When AgV2S4 (I41/amd) is calculated with DFT (r2SCAN), the largest atomic moment is 1.57 μB, the magnetisation is 0.27 T, the size of the spin polarisation at Fermi level is 97 % and the lead of parallel spins over the best other order is 55 meV per magnetic atom. We ran PBE+U on KFeO2 (P212121) and found that its net magnetic moment is 0.0 μB/atom. When Tb2MgGe2 (P4/mbm) is calculated with DFT-PBE (remark: 4f moments left out), the net magnetic moment is 0.0 μB/atom. We ran DFT-PBE on KHgAs (P63/mmc) and found that its formation energy is -0.4 eV/atom. When EuAgP (P63/mmc) is calculated with DFT (r2SCAN), the density is 7.28 g/cm³, the energy above competing phases is -6 meV/atom, the cohesive energy is 3.71 eV/atom and the states at Fermi level is 0.13 per eV per atom. We ran DFT (r2SCAN) on NbCo2IrH (P42/mmc) and found that its net magnetic moment is 0.2 μB/atom. We ran r2SCAN+U on AgTiF6 (Pmc21) and found that its density is 3.55 g/cm³ and its states at Fermi level is 0.128 per eV per atom. We ran hybrid DFT (HSE06) on Na3LiRe4O16 (P-1) and found that its computed least direct gap is 6.16 eV, its computed band gap with spin-orbit coupling is 6.06 eV, its density is 4.40 g/cm³ and its energy above competing phases is 7 meV/atom. When ThN2 (C2/c) is calculated with DFT (r2SCAN), the formation energy is -1.3 eV/atom. We ran DFT-PBE on pyrite-type SiO2 and found that its volume is 8 Å³/atom. Measurements on SiO2 (P3121) find a volume of 12.62 Å³/atom (diffraction). When Pt3O4 (Pm-3n) is calculated with DFT (r2SCAN), the volume is 12 Å³/atom. We ran r2SCAN+rVV10 on Na3InS3 (C2/c) and found that its computed band gap is 2.8 eV. When CsLiMg2Bi2 (Pmm2) is calculated with HSEsol, the computed least direct gap is 0.51 eV, the density is 5.35 g/cm³ and the energy above competing phases is 41 meV/atom. When CuZnFe4O8 (Cm) is calculated with r2SCAN+U, the computed band gap is 0.2 eV. When Ta2OsB2 (P4/mbm) is calculated with DFT-PBE, the net magnetic moment is 0.0 μB/atom. When MoO(PO4) (P4/n) is calculated with r2SCAN+rVV10, the volume is 11 Å³/atom. In the lab, MoO(PO4) (Cc) shows a volume of 12.23 Å³/atom (300 K, diffraction). When ZnMn3O2Cl4 (C2) is calculated with r2SCAN+U+rVV10, the volume is 18 Å³/atom. When CaZrTeO6 (P312) is calculated with an optimally tuned hybrid with spin-orbit coupling, the computed band gap is 5.5 eV. We ran hybrid DFT (HSE06) on LaYSc2O6 (Pmc21) and found that its computed least direct gap is 6.05 eV. We ran r2SCAN+rVV10 on Ni2CoO6 (P-31m) and found that its largest atomic moment is 0.81 μB, its magnetisation is 0.00 T and its lead of parallel spins over the best other order is -5 meV per magnetic atom. When TiCo3Si2 (P6/mmm) is calculated with DFT-PBE, the net magnetic moment is 0.0 μB/atom. We ran DFT-PBE on Sr2LaVO6 (Cmc21) and found that its density is 4.55 g/cm³, its energy above competing phases is -15 meV/atom and its cohesive energy is 6.17 eV/atom. We ran DFT (r2SCAN) on LaSbSiO6 (P-31c) and found that its formation energy is -2.7 eV/atom. We ran DFT-PBE on La2CCl2 (P-3m1) and found that its formation energy is -1.4 eV/atom. We ran DFT-PBE on β-Na3AlF6 (Fm-3m) and found that its volume is 13 Å³/atom. When Na3AlF6 (P21/c) is measured, the volume is 11.79 Å³/atom (295 K, diffraction). When Tl2Ti(BO3)2 (R-3) is calculated with r2SCAN+rVV10, the shear modulus is 27 GPa and the Young's modulus is 65 GPa. When Mn2Ni3Ga3 (P63/mcm) is calculated with DFT (r2SCAN), the largest atomic moment is 3.45 μB, the magnetisation is 0.00 T, the size of the spin polarisation at Fermi level is 0.0 % and the lead of parallel spins over the best other order is -131 meV per magnetic atom. When TlVMo3S8 (R-3m) is calculated with DFT (r2SCAN), the computed least direct gap is 1.47 eV. When Li4NiAu3O8 (C2/m) is calculated with a learned potential, on a structure that the potential relaxed and DFT didn't, the volume by a learned potential, on a structure that it relaxed and DFT didn't is 10.58 Å³ per atom, the formation energy by a learned potential, on a structure that it relaxed and DFT didn't is -1.026 eV per atom and the energy above rivals by a learned potential, on a structure that it relaxed and DFT didn't is 125 meV per atom. When TlBa2BiO6 (R-3) is calculated with DFT (r2SCAN), the volume is 16 Å³/atom. We ran DFT (r2SCAN) on TlYI4 (P4/mmm) and found that its formation energy is -1.1 eV/atom. We ran DFT (r2SCAN) on Li3Ti4O9 (Cm) and found that its formation energy is -3.0 eV/atom.